At the HSE06+D3 level, Te3SeO8 in No. 2 shows a calculated min. direct gap of 4.06 eV, a calculated electronic band gap E_g with SOC included of 3.93 eV, a density ρ of 5.67 g cm⁻³ and a decomposition energy (negative if stable) of -3 meV per atom.
According to HSE06, CaLa2SnO6 in R-3 has a calculated min. direct gap of 6.11 eV.
According to r2SCANh, Ba2PO3N in No. 62 has a calculated min. direct gap of 4.83 eV, a calculated electronic band gap E_g with SOC included of 4.83 eV, a density ρ of 5.46 g cm⁻³ and a decomposition energy (negative if stable) of -71 meV per atom.
According to HSE06, silver orthophosphate in No. 218 has a calculated min. direct gap of 1.92 eV.
According to HSE06, NbPrNaKO5 in No. 129 (remark: 4f levels left out) has a calculated min. direct gap of 4.81 eV.
According to HSE06, Sr9Sn3O2 in P-3m1 has a calculated min. direct gap of 0.34 eV and a calculated electronic band gap E_g with SOC included of 0.22 eV.
According to HSE06, ordered Hg0.2Cd0.8Te in No. 160 has a calculated min. direct gap of 1.03 eV. Experimentally, Hg0.2Cd0.8Te (alloy, F-43m) has a band gap of 1.05 eV (300 K, optical transmission).
According to HSE06, PrAsTe in Pnma (remark: 4f levels left out) has a calculated min. direct gap of 0.47 eV and a calculated electronic band gap E_g with SOC included of 0.40 eV.
At the HSE06 level, barium germanate in No. 14 shows a calculated min. direct gap of 5.26 eV.
According to HSE06+D3, Mo7NbF48 in No. 71 has a calculated min. direct gap of 1.02 eV, a density ρ of 2.72 g cm⁻³ and a decomposition energy (negative if stable) of 60 meV per atom.
According to HSE06, Sb3O4F in No. 14 has a calculated min. direct gap of 3.32 eV.
According to HSE06, K2Y2B2P4O18H2 in No. 2 has a calculated min. direct gap of 7.55 eV.
According to HSE06, V2ScK2RbO8 in No. 164 has a calculated min. direct gap of 4.81 eV.
According to HSE06, SnGa2MgN4 in No. 7 has a calculated min. direct gap of 2.59 eV and a calculated electronic band gap E_g with SOC included of 2.58 eV.
According to HSE06, Ca2Ga2GeO7 in P21 has a calculated min. direct gap of 5.09 eV.
According to HSE06, Bi5Ru2O12 in C2/m has a calculated min. direct gap of 1.61 eV.
According to r2SCAN, MoN2 in Fd-3m has a calculated min. direct gap of 0.40 eV.
According to HSE06, SrGeTeO6 in No. 149 has a calculated min. direct gap of 5.38 eV.
According to HSE06, Ag3Ge5P6 in No. 217 has a calculated min. direct gap of 0.94 eV, a density ρ of 5.21 g cm⁻³ and a decomposition energy (negative if stable) of -15 meV per atom. In experiments on it, the band gap is 0.76 eV (single crystal, p-type).
According to HSE06, SnAl4O7 in No. 31 has a calculated min. direct gap of 5.10 eV.
According to HSE06, defect chalcopyrite Al2CdTe4 has a calculated min. direct gap of 2.58 eV and a calculated electronic band gap E_g with SOC included of 2.28 eV.
According to HSEsol, Zn2MgO3 in No. 36 has a calculated min. direct gap of 3.38 eV, a density ρ of 4.85 g cm⁻³ and a decomposition energy (negative if stable) of 37 meV per atom. In experiments on Zn2MgO3 (alloy, P63mc), the band gap is 3.99 eV (film, optical transmission).
At the HSE06 level, InAsTe3 in No. 36 shows a calculated min. direct gap of 1.09 eV.
According to HSE06, Mg2CdTe3 in Cc has a calculated min. direct gap of 2.70 eV and a calculated electronic band gap E_g with SOC included of 2.41 eV.
At the HSE06 level, UCdF6 in No. 225 shows a calculated min. direct gap of 3.54 eV and a calculated electronic band gap E_g with SOC included of 3.34 eV.
At the HSE06 level, CuDyBaTe3 in No. 63 (remark: 4f levels left out) shows a calculated min. direct gap of 1.47 eV and a calculated electronic band gap E_g with SOC included of 0.97 eV.
According to HSE06, ordered LiBr0.5Cl0.5 in No. 166 has a calculated min. direct gap of 6.32 eV.
At the HSE06 level, SnHfO4 in No. 65 shows a calculated min. direct gap of 4.11 eV and a calculated electronic band gap E_g with SOC included of 4.12 eV.
According to HSE06, SrGa2B2O7 in Cmcm has a calculated min. direct gap of 6.11 eV.
At the HSEsol level, wurtz-stannite CdAg2SiS4 shows a calculated min. direct gap of 2.18 eV, a calculated electronic band gap E_g with SOC included of 2.18 eV, a density ρ of 4.65 g cm⁻³ and a decomposition energy (negative if stable) of -16 meV per atom. As measured, it has a band gap of 2.56 eV (powder, diffuse reflectance).
At the HSE06 level, Sn3MgBr8 in No. 166 shows a calculated min. direct gap of 2.81 eV.
At the HSE06 level, Hg3TeI4 in No. 9 shows a calculated min. direct gap of 2.16 eV and a calculated electronic band gap E_g with SOC included of 1.84 eV.